DFT results

Li11MgSi4 (space group P-43m)
functional: r2SCAN, from the optical spectrum
Drude plasma energy ħω_p: 4.99 eV

AlZn (space group P6₃/mmc, #194)
functional: r2SCAN, from the optical spectrum
Drude plasma energy ħω_p: 8.15 eV

Ti₇Si₄N₁₃ (space group R3̄m, #166)
functional: r2SCAN, from the optical spectrum
Drude plasma energy ħω_p: 3.63 eV

Nd₃CaTe₄ (space group I4/mmm, #139)
functional: r2SCAN, from the optical spectrum
Drude plasma energy ħω_p: 4.28 eV

Bi₇Ba₃K₄O₂₁ (space group P4/mmm, #123)
functional: r2SCAN+rVV10, from the optical spectrum
Drude plasma energy ħω_p: 3.57 eV

Ba2TaO4 (space group I4/mmm)
functional: r2SCAN, from the optical spectrum
Drude plasma energy ħω_p: 3.40 eV

SrCa2LaIr (space group Cmcm)
functional: r2SCAN, from the optical spectrum
Drude plasma energy ħω_p: 2.56 eV

PdBa (space group P6₃/mmc, #194)
functional: r2SCAN, from the optical spectrum
Drude plasma energy ħω_p: 2.03 eV

K₆O (space group P3̄m1, #164)
functional: r2SCAN, from the optical spectrum
Drude plasma energy ħω_p: 3.30 eV

TiSCl (space group Pmmn, #59)
functional: r2SCAN+rVV10, from the optical spectrum
Drude plasma energy ħω_p: 1.76 eV

Al₅ScN₅ (space group P3m1, #156)
functional: r2SCAN, from the optical spectrum
Drude plasma energy ħω_p: 2.19 eV

AlSi₇C₈ (space group F4̄3m, #216)
functional: r2SCAN, from the optical spectrum
Drude plasma energy ħω_p: 2.69 eV

3R-TaS2 (space group R3m), wavelength: 633, thickness: 10
functional: r2SCAN, from the optical spectrum
Drude plasma energy ħω_p: 3.00 eV
measured: TaS2 (P63/mmc): plasma energy = 2.98 eV (roughly, in the basal plane, from the integrated optical conductivity, on a single crystal)

Al₄Ir (space group C2/m, #12), wavelength: 633, thickness: 10
functional: r2SCAN, from the optical spectrum
Drude plasma energy ħω_p: 4.48 eV

delta′-Ti2N (space group I41/amd)
functional: r2SCAN, from the optical spectrum
Drude plasma energy ħω_p: 3.09 eV

AgBa (space group Cmcm, #63)
functional: r2SCAN, from the optical spectrum
Drude plasma energy ħω_p: 3.76 eV

Pd₂Ba₃ (space group P3̄m1, #164)
functional: r2SCAN, from the optical spectrum
Drude plasma energy ħω_p: 2.27 eV

TbDyTe2 (space group R-3m)
functional: r2SCAN, from the optical spectrum
Drude plasma energy ħω_p: 5.90 eV

Au₈Mg₆La₃Ca₃LiTe₆ (space group P4/nmm, #129), wavelength: 633, thickness: 10
functional: r2SCAN, from the optical spectrum
Drude plasma energy ħω_p: 4.04 eV

Zr4S5 (space group C2/m)
functional: r2SCAN, from the optical spectrum
Drude plasma energy ħω_p: 3.08 eV

Zr₃Mg₂N₅ (space group C2/m, #12)
functional: r2SCAN+rVV10, from the optical spectrum
Drude plasma energy ħω_p: 3.71 eV

Ga₃In₂O₇ (space group P6₃/mmc, #194)
functional: r2SCAN, from the optical spectrum
Drude plasma energy ħω_p: 3.02 eV

Cu₂LiS₂ (space group I4̄2d, #122)
functional: r2SCAN, from the optical spectrum
Drude plasma energy ħω_p: 3.91 eV

Ta3WS8 (space group Imm2)
functional: r2SCAN, from the optical spectrum
Drude plasma energy ħω_p: 2.56 eV